{"formula": "TiTaRe2", "sg": "Fm-3m", "case": "Nb substituting for Ti, 1 in 8", "xc": "DFT (PBE)", "length of lattice vector a [angstrom]": 6.335, "average distance from the dopant site to its 8 nearest neighbors [angstrom]": 2.749, "atomic volume change ΔΩ/Ω0 [%]": 0.448}
{"formula": "cadmium cobaltite spinel", "xc": "DFT (PBE)", "length of lattice vector a [angstrom]": 8.438, "mass density [g/cm^3]": 6.507, "average distance from each atom to its closest neighbor [angstrom]": 1.973, "Cd–neighbour distance averaged over the 4 closest atoms [angstrom]": 2.143}
{"formula": "MgZnO2", "sg": "P3m1", "case": "Sb substituting for Mg, under -1% of biaxial strain in the (0001) plane, 25% Sb", "xc": "DFT (PBE)", "length of lattice vector a [angstrom]": 3.267, "c [angstrom]": 5.540, "average distance from the dopant site to its 4 nearest neighbors [angstrom]": 2.260, "atomic volume change ΔΩ/Ω0 [%]": 5.310}
{"formula": "TiSnS4", "sg": "Imma", "case": "Sb at the Sn position, on 1 of 6 sublattice sites", "xc": "DFT (PBEsol)", "length of lattice vector a [angstrom]": 6.862, "b-axis length [angstrom]": 7.316, "c [angstrom]": 10.17, "average distance from the dopant site to its 6 nearest neighbors [angstrom]": 2.566, "atomic volume change ΔΩ/Ω0 [%]": 0.279}
{"formula": "NiFe", "sg": "P4mm", "expt.": "NiFe (tetrataenite, P4/mmm): density = 8.275 g/cm³ (calculated from cell)", "xc": "DFT (PBE)", "length of lattice vector a [angstrom]": 2.498, "c [angstrom]": 10.87, "mass density [g/cm^3]": 8.411, "average distance from each atom to its closest neighbor [angstrom]": 2.498, "shortest interatomic contact [angstrom]": 2.498}
{"formula": "TaW2Mo2N5", "sg": "P-6m2", "case": "C at the N position (next to 6 W), with 20% carbon", "xc": "DFT (PBE)", "length of lattice vector a [angstrom]": 2.902, "c [angstrom]": 14.30, "average distance from the dopant site to its 6 nearest neighbors [angstrom]": 2.193, "atomic volume change ΔΩ/Ω0 [%]": 0.241}
{"formula": "MgHgS2", "sg": "R3m", "case": "biaxially strained by +1.5% in the (0001) plane ({111} in cubic notation)", "xc": "DFT (PBEsol)", "length of lattice vector a [angstrom]": 4.158, "c [angstrom]": 19.50}
{"formula": "Na2BrCl", "sg": "P4/mmm", "xc": "DFT (PBEsol)", "length of lattice vector a [angstrom]": 4.081, "c [angstrom]": 5.766, "mass density [g/cm^3]": 2.789, "average distance from each atom to its closest neighbor [angstrom]": 2.883, "shortest interatomic contact [angstrom]": 2.883}
{"formula": "YScSi2O7", "sg": "C2", "case": "Bi at the Si position, on 1 of 6 sublattice sites", "xc": "DFT (r2SCAN)", "length of lattice vector a [angstrom]": 6.779, "b-axis length [angstrom]": 8.816, "c [angstrom]": 4.795, "average distance from the dopant site to its 4 nearest neighbors [angstrom]": 2.060, "atomic volume change ΔΩ/Ω0 [%]": 4.429}
{"formula": "Al3BAs4", "sg": "R3m", "xc": "DFT (r2SCAN)", "length of lattice vector a [angstrom]": 3.869, "c [angstrom]": 38.29}
{"formula": "WMo3S8", "sg": "Cm", "case": "Cr at the Mo position (site 2 of 2), on 1 of 6 sublattice sites", "xc": "r²SCAN+D3(BJ)", "length of lattice vector a [angstrom]": 6.311, "b-axis length [angstrom]": 24.61, "c [angstrom]": 3.156, "average distance from the dopant site to its 6 nearest neighbors [angstrom]": 2.327, "atomic volume change ΔΩ/Ω0 [%]": -1.115}
{"formula": "AlB2-type niobium diboride", "sg": "P6/mmm", "case": "+1.2% biaxial strain in the (0001) plane", "expt.": "unstrained NbB2 (AlB2 type, P6/mmm): a = 3.086, c = 3.318 Å", "xc": "DFT (PBEsol)", "length of lattice vector a [angstrom]": 3.133, "c [angstrom]": 3.257}
{"formula": "TiReSi", "sg": "P31m", "case": "Ag at the Re position, on 1 of 9 sublattice sites", "xc": "DFT (PBEsol)", "length of lattice vector a [angstrom]": 6.758, "c [angstrom]": 3.229, "average distance from the dopant site to its 4 nearest neighbors [angstrom]": 2.489, "atomic volume change ΔΩ/Ω0 [%]": 0.933}
{"formula": "nickel monoboride", "sg": "Cmcm", "expt.": "a = 2.93 Å (oC8, on the paper's own axes), density = 7.13 g/cm³ (CrB type)", "xc": "DFT (PBEsol)", "length of lattice vector a [angstrom]": 2.890, "b-axis length [angstrom]": 7.310, "c [angstrom]": 2.971, "mass density [g/cm^3]": 7.356, "average distance from each atom to its closest neighbor [angstrom]": 1.936, "shortest interatomic contact [angstrom]": 1.789}
{"formula": "Ti3HfCN3", "sg": "P4/mmm", "case": "S at the N position (next to 6 Ti), on 1 of 12 sublattice sites", "xc": "DFT (PBE)", "length of lattice vector a [angstrom]": 4.398, "c [angstrom]": 4.435, "average distance from the dopant site to its 6 nearest neighbors [angstrom]": 2.411, "atomic volume change ΔΩ/Ω0 [%]": 3.300}
{"formula": "Cs4AgAu3O4", "sg": "Fmm2", "case": "Pb at the Au position (site 1 of 2), on 1 of 9 sublattice sites", "xc": "DFT (r2SCAN)", "length of lattice vector a [angstrom]": 6.174, "b-axis length [angstrom]": 14.88, "c [angstrom]": 14.46, "average distance from the dopant site to its 2 nearest neighbors [angstrom]": 2.214, "atomic volume change ΔΩ/Ω0 [%]": 2.450}
{"formula": "Sn2SeTe", "sg": "R-3m", "xc": "DFT (PBEsol)", "length of lattice vector a [angstrom]": 4.331, "c [angstrom]": 21.12, "mass density [g/cm^3]": 6.447, "average distance from each atom to its closest neighbor [angstrom]": 3.024, "shortest interatomic contact [angstrom]": 2.989}
{"formula": "YBaCuFeO5", "sg": "P4mm", "expt.": "a = 3.871, c = 7.663 Å (powder XRD)", "xc": "DFT (PBEsol)", "length of lattice vector a [angstrom]": 3.852, "c [angstrom]": 7.541}
{"formula": "CdZnSn2O6", "sg": "R3", "xc": "DFT (PBEsol)", "length of lattice vector a [angstrom]": 5.415, "c [angstrom]": 14.41, "mass density [g/cm^3]": 6.957, "average distance from each atom to its closest neighbor [angstrom]": 2.065, "Sn–neighbour distance averaged over the 6 closest atoms [angstrom]": 2.092}
{"formula": "ScSb3Se2Te4", "sg": "Pm", "xc": "PBE+D3(BJ)", "length of lattice vector a [angstrom]": 7.218, "b-axis length [angstrom]": 4.107, "c [angstrom]": 10.08, "mass density [g/cm^3]": 6.178, "average distance from each atom to its closest neighbor [angstrom]": 2.838, "interaxial angle β in the conventional cell [degrees]": 104.1}
{"formula": "AgCu3O2", "sg": "Cmce", "xc": "DFT-LDA", "length of lattice vector a [angstrom]": 5.631, "b-axis length [angstrom]": 6.818, "c [angstrom]": 8.286, "mass density [g/cm^3]": 6.901, "average distance from each atom to its closest neighbor [angstrom]": 1.853, "shortest interatomic contact [angstrom]": 1.803}
{"formula": "SiGeN2O", "sg": "P2_1", "case": "F at the O position, with 25% fluorine", "xc": "DFT (PBEsol)", "length of lattice vector a [angstrom]": 5.560, "b-axis length [angstrom]": 4.981, "c [angstrom]": 5.522, "average distance from the dopant site to its 2 nearest neighbors [angstrom]": 2.069, "atomic volume change ΔΩ/Ω0 [%]": 4.051}
{"formula": "TaW3S8", "sg": "Pmm2", "xc": "PBE+D3(BJ)", "length of lattice vector a [angstrom]": 3.192, "b-axis length [angstrom]": 12.01, "c [angstrom]": 5.534}
{"formula": "CdHgZnTe3", "sg": "P3m1", "case": "Al at the Cd position, on 1 of 4 sublattice sites", "xc": "DFT (r2SCAN)", "length of lattice vector a [angstrom]": 4.523, "c [angstrom]": 11.16, "average distance from the dopant site to its 4 nearest neighbors [angstrom]": 2.663, "atomic volume change ΔΩ/Ω0 [%]": -0.282}
{"formula": "TaSi3C2Ge2", "sg": "Cm", "case": "Sb at the Si position (site 1 of 3), on 1 of 9 sublattice sites", "xc": "DFT (PBEsol)", "length of lattice vector a [angstrom]": 9.865, "b-axis length [angstrom]": 3.021, "c [angstrom]": 8.123, "average distance from the dopant site to its 3 nearest neighbors [angstrom]": 2.140, "atomic volume change ΔΩ/Ω0 [%]": 4.946}
{"formula": "K2Mg2SbAs", "sg": "C2/c", "case": "Se at the As position, on 1 of 4 sublattice sites", "xc": "DFT (r2SCAN)", "length of lattice vector a [angstrom]": 9.417, "b-axis length [angstrom]": 16.02, "c [angstrom]": 6.677, "average distance from the dopant site to its 4 nearest neighbors [angstrom]": 2.772, "atomic volume change ΔΩ/Ω0 [%]": 1.468}
{"formula": "orthorhombic dicalcium stannide", "case": "Ag at the Ca position (4-fold site), on 1 of 16 sublattice sites", "xc": "DFT (PBE)", "length of lattice vector a [angstrom]": 7.542, "b-axis length [angstrom]": 5.161, "c [angstrom]": 9.524, "average distance from the dopant site to its 4 nearest neighbors [angstrom]": 3.093, "atomic volume change ΔΩ/Ω0 [%]": -3.624}
{"formula": "diiron phosphide", "sg": "P4/nmm", "case": "Mn at the Fe position (13-fold site), with 12.5% manganese", "xc": "DFT (PBE)", "length of lattice vector a [angstrom]": 3.461, "c [angstrom]": 5.760, "d_avg (doped site to nearest atom) [angstrom]": 2.237, "atomic volume change ΔΩ/Ω0 [%]": 0.732}
{"formula": "trigonal tellurium", "case": "substitutional P dopant, with 5.56% phosphorus", "xc": "PBE+D3(BJ)", "length of lattice vector a [angstrom]": 4.356, "c [angstrom]": 5.743, "average distance from the dopant site to its 2 nearest neighbors [angstrom]": 2.570, "atomic volume change ΔΩ/Ω0 [%]": -2.011}
{"formula": "HfPtSi", "sg": "F-43m", "case": "Co substituting for Pt, 25% Co", "xc": "DFT (PBE)", "length of lattice vector a [angstrom]": 6.033, "average distance from the dopant site to its 8 nearest neighbors [angstrom]": 2.520, "atomic volume change ΔΩ/Ω0 [%]": -3.493}
{"formula": "Al2InGaTeSe3", "case": "Pb at the Al position (next to 1 Ga and 3 Se) in a sheet, on 1 of 8 sublattice sites", "xc": "DFT-LDA", "length of lattice vector a [angstrom]": 3.879, "b-axis length [angstrom]": 6.691, "height difference Δz between the highest and lowest atoms [angstrom]": 5.298, "average distance from the dopant site to its 4 nearest neighbors [angstrom]": 2.782, "change in the in-plane area per atom [%]": 1.804}
{"formula": "RuIrSi4", "sg": "P4/mmm", "case": "Au at the Ru position, on 1 of 4 sublattice sites", "xc": "DFT (PBE)", "length of lattice vector a [angstrom]": 4.051, "c [angstrom]": 5.757, "average distance from the dopant site to its 8 nearest neighbors [angstrom]": 2.596, "atomic volume change ΔΩ/Ω0 [%]": 2.164}